First-principles data

[DFT (r2SCAN)] hexagonal ScCu₂In [No. 194]: mean Bader charge (Sc) = 1.49 e, mean Bader charge (Cu) = -0.63 e, mean Bader charge (In) = -0.24 e
[DFT (r2SCAN)] tetragonal Ta₄VMo₅ [No. 123]: width of hyperbolic range = 0.00 eV, mean interband ε2 from 800 to 2500 nm = 31
[r2SCAN+rVV10] orthorhombic La₄N₂Te₃ [No. 62]: elastic constant (C44) = 22.2 GPa, elastic constant (C55) = 26.0 GPa, elastic constant (C66) = 19.0 GPa
[DFT (r2SCAN)] triclinic Li₅Ca₉(BO₃)₇F₂ [No. 1]: volume = 11.6 Å³ per atom; vs experiment: volume = 11.63 Å³/atom (296 K, diffraction)
[DFT (r2SCAN)] ε-FeSi: states at the Fermi level = 0.33 per eV per atom
[DFT (r2SCAN)] orthorhombic SrAl₂(PO₄)₂F₂ [No. 19]: field gradient Vzz (Sr) = 11.3 ×10²¹ V/m², field gradient's asymmetry (Sr) = 0.15, quadrupole coupling size (Sr) = 83.3 MHz, highest NQR line (Sr) = 13.9 MHz
[DFT (r2SCAN)] orthorhombic BaAg₂AuIn [No. 44]: field gradient Vzz (Ba) = 3.88 ×10²¹ V/m², field gradient's asymmetry (Ba) = 0.53, quadrupole coupling size (Ba) = 22.1 MHz, highest NQR line (Ba) = 11.6 MHz, field gradient Vzz (In) = -8.94 ×10²¹ V/m², field gradient's asymmetry (In) = 0.13
[DFT (r2SCAN)] tetragonal V₂Ir₃Ga [No. 123]: nearest neighbours (V–Ir) = 2.63 Å, nearest neighbours (Ir–Ga) = 2.65 Å
[DFT (r2SCAN)] hexagonal Nb₂PdAl₃ [No. 194]: quadrupole coupling size (Pd) = 94.3 MHz, highest NQR line (Pd) = 28.3 MHz, field gradient Vzz (Al) = -0.98 ×10²¹ V/m², field gradient's asymmetry (Al) = 0.64, quadrupole coupling size (Al) = 3.48 MHz, highest NQR line (Al) = 0.979 MHz
[DFT (r2SCAN)] tetragonal NiGaS₂ [No. 115]: bulk modulus = 90 GPa
[r2SCAN+U] triclinic NiV₂(PO₄)₃ [No. 2]: elastic constant (C24) = -7.1 GPa, elastic constant (C25) = -3.0 GPa, elastic constant (C26) = -19.3 GPa, elastic constant (C34) = -11.4 GPa, elastic constant (C35) = -18.1 GPa, elastic constant (C36) = -7.7 GPa
[DFT (r2SCAN)] monoclinic Ti₂PtSi₂ [No. 12]: permittivity at 633 nm (ε1) = 2.6, permittivity at 633 nm (ε2) = 21